Benchmark for K3NbO(HF2)F5 (C2/c)

Volume. Calculations give 15.99 Å³/atom with r2SCAN meta-GGA. In the lab it is 16.28 Å³/atom (diffraction).